DFT results

According to DFT (PBEsol), cubic ScCo$_{2}$Sn (Fm$\bar{3}$m) has a density of states N(E) averaged over approximately E$_{F}$ ± 0.2 eV of 0.386 states/eV per atom, a ⟨v$_{F}$⟩ of 4.056 10⁵ m/s, a spin polarization near the Fermi level of 76.50 % and a maximum local spin moment of 0.627 Bohr magnetons. When ScCo2Sn (Fm-3m) is measured, the ordered moment is 0.55 μB (for Co, magnetization at 5 K).
At the WC level, cubic Rb (Im$\bar{3}$m) shows a density of states N(E) averaged over approximately E$_{F}$ ± 0.2 eV of 0.910 states/eV per atom and a ⟨v$_{F}$⟩ of 7.417 10⁵ m/s.
According to DFT-LDA, cubic NbIr$_{7}$ (Fm$\bar{3}$m) (in the ZrIr$_{7}$ lattice) has a density of states N(E) averaged over approximately E$_{F}$ ± 0.2 eV of 0.834 states/eV per atom.
According to HSE06 hybrid DFT, Au2Al (C2/m) has a density of states N(E) averaged over approximately E$_{F}$ ± 0.2 eV of 0.214 states/eV per atom.
According to HSE06 hybrid DFT, tetragonal CuTl$_{3}$Sb$_{2}$Te$_{2}$ (P$\bar{4}$m2) has a density of states N(E) averaged over approximately E$_{F}$ ± 0.2 eV of 0.041 states/eV per atom.
At the r2SCAN meta-GGA level, InVSe2 (P-6m2) (+2.25% shear strain between [0001] and [1-100]) shows a density of states N(E) averaged over approximately E$_{F}$ ± 0.2 eV of 0.554 states/eV per atom, a ⟨v$_{F}$⟩ of 3.568 10⁵ m/s, an elastic strain energy of 0.450 meV per atom and a τ of 0.287 GPa.
According to r2SCAN meta-GGA, SnSiGe2 (P3m1) (+3% biaxial strain in the (0001) plane, other dimensions held) (remark: doubtful: the k-mesh, or the interpolation on it, may be too coarse) has a density of states N(E) averaged over approximately E$_{F}$ ± 0.2 eV of 0.043 states/eV per atom.
At the HSE12s level, trigonal TiWVC$_{3}$ (P3m1) shows a density of states N(E) averaged over approximately E$_{F}$ ± 0.2 eV of 0.351 states/eV per atom.